We ran HSE06 on the neutral oxygen interstitial (Oᵢ) in As1 Li6 Sb1 (P6̄m2) (24-atom cell, from the pure elements) (remark: doubtful: it includes the strain energy of another functional's geometry) and found that its E_f is -2.3 eV. When a substitutional cadmium impurity at the palladium site (Cd_Pd) in In1 Pd3 (Pm3̄m) (1 in 24) is calculated with vdW-DF-cx (remark: doubtful: it includes the strain energy of another functional's geometry), the substitution energy E_sub is -0.5 eV. We ran r²SCAN+rVV10 on a 2D form of Sb1 Si1 Te3 (R3̄) (4 layers) and found that its computed E_gap is 0.8 eV. Experiment gives bulk Sb1 Si1 Te3 (R-3) a band gap of 0.6 eV (powder, optical absorption edge). We ran PET-OMat-S (machine-learned potential) on a neutral Si vacancy in BaCaGa2Si2 (P63/mmc) (36-atom cell, from the pure elements) and found that its E_f is 1.3 eV. We ran HSE06 on the Ag2 Hg1 I2 S1 (100) surface (Cmc2₁) (6.8 Å film) and found that its computed direct gap Eg,dir is 2.588 eV. When a slab model of the (111) surface of Br6 K2 V1 (about 12 Å thick (on the ordered crystal's own axes), with Rb for the outermost K) is calculated with r2SCAN, the magnetic moment per atom is 0.1 μB per atom. When the (010) surface of MgCd3SSe3 (Cm) (8.5 Å film) is calculated with r2SCAN, the surface energy per unit area is 0.4 J m-2. We ran r2SCAN on a substitutional lithium impurity at the gold site (Li_Au) in Ag7 Au3 Zn1 (P3) (1 in 9) (remark: doubtful) and found that its density of states within about 0.4 eV of the Fermi energy is 0.244 states/eV per atom.